Computed values

At the PBE0 level, chalcopyrite zinc silicon diphosphide shows a theoretical widest gap near the Fermi level of 2.664 eV and a theoretical gap between filled and empty levels of 2.664 eV. Experiment gives ZnSiP2 (I-42d) a band gap of 2.15 eV (chalcopyrite, single crystal, 77 K, pseudodirect, lowest of three valence bands, polarized optical absorption).
At the r²SCAN50 level, the Li_i^× defect in Ca3STe2 (P-3m1) (24-atom simulation cell) (remark: doubtful: the k-mesh, or the interpolation on it, may be too coarse) shows a theoretical widest gap near the Fermi level of 3.502 eV.
According to HSE06, the Vac_O^× defect (site 1 of 2) in lead zirconium oxide (Imma) (30-atom simulation cell) (remark: doubtful: the cells may differ in a second way, such as a distortion that only some of them made, so their differences needn't come from the stated change) has a theoretical widest gap near the Fermi level of 1.700 eV and a theoretical gap between filled and empty levels of 1.408 eV.
At the HSE12s level, the Bi_Cu defect (4-fold site) in alpha-copper(II) orthovanadate (1-in-6 replacement) (remark: doubtful) shows a theoretical widest gap near the Fermi level of 2.446 eV. In the lab, undoped Cu3V2O8 (P-1) shows a band gap of 2.18 eV (powder, diffuse reflectance).
At the HSE06 level, Li2MnF5 (P-1) shows a theoretical widest gap near the Fermi level of 4.364 eV, a theoretical gap between filled and empty levels of 4.364 eV and a largest spin moment on one atom of 3.455 μB.
At the HSE06 level, PtGeS2Se (C2/m) shows a theoretical widest gap near the Fermi level of 1.817 eV and a theoretical gap between filled and empty levels of 1.817 eV.
At the HSE06 level, the Zn_i^× defect in MgZn5SeTe5 (P3m1) (36-atom simulation cell) shows a theoretical widest gap near the Fermi level of 1.811 eV and a theoretical gap between filled and empty levels of 1.811 eV.
According to HSE06, the Bi_Te defect in CuAlSTe (Cc) (1-in-8 replacement) has a theoretical widest gap near the Fermi level of 1.199 eV, a theoretical gap between filled and empty levels of 0.838 eV, a net spin moment of the cell of 1 μB and a largest spin moment on one atom of 0.241 μB.
According to TASK, the Pb_Bi defect in LaBiAl2O6 (R3) (1-in-4 replacement) has a theoretical widest gap near the Fermi level of 3.863 eV and a theoretical gap between filled and empty levels of 0.399 eV.
According to r²SCAN+rVV10, the Ga_Al defect in K2Al2O3F2 (C2/m) (Ga doping level: 12.5%) has a theoretical widest gap near the Fermi level of 4.668 eV and a theoretical gap between filled and empty levels of 4.668 eV.
According to HISS, BiAlF6 (R-3) has a theoretical widest gap near the Fermi level of 7.879 eV and a theoretical gap between filled and empty levels of 7.879 eV.
At the HSE06 level, the Zn_In defect in InSn2Br5 (Fmmm) (1-in-4 replacement) (remark: doubtful: the cell's symmetry or starting geometry may have kept it from a lower structure) shows a theoretical widest gap near the Fermi level of 1.271 eV and a theoretical gap between filled and empty levels of 1.271 eV.
At the rev-vdW-DF2 level, β-magnesium molybdate shows a theoretical widest gap near the Fermi level of 3.730 eV and a theoretical gap between filled and empty levels of 3.730 eV. In experiments on MgMoO4 (C2/m), the band gap is 4.97 eV (single crystal, optical absorption edge).
According to PBEsol, the Vac_Ag^× defect in copper silver sulfide (Cmcm) (24-atom simulation cell) has a theoretical widest gap near the Fermi level of 0.338 eV and a theoretical gap between filled and empty levels of 0.000 eV. In experiments on undoped AgCuS (room-temperature orthorhombic (beta), Cmc21), the band gap is 0.9 eV (optical diffuse reflectance).
According to HSE06, CdAlSbSe (R3m) has a theoretical widest gap near the Fermi level of 1.251 eV and a theoretical gap between filled and empty levels of 1.251 eV.
According to r²SCAN+rVV10, Zr substituting for Pb in α-PbO (P4/nmm) (1 in 16) has a theoretical widest gap near the Fermi level of 1.651 eV and a theoretical gap between filled and empty levels of 0.000 eV. When undoped PbO (litharge (α, tetragonal), P4/nmm) is measured, the band gap is 1.9 eV.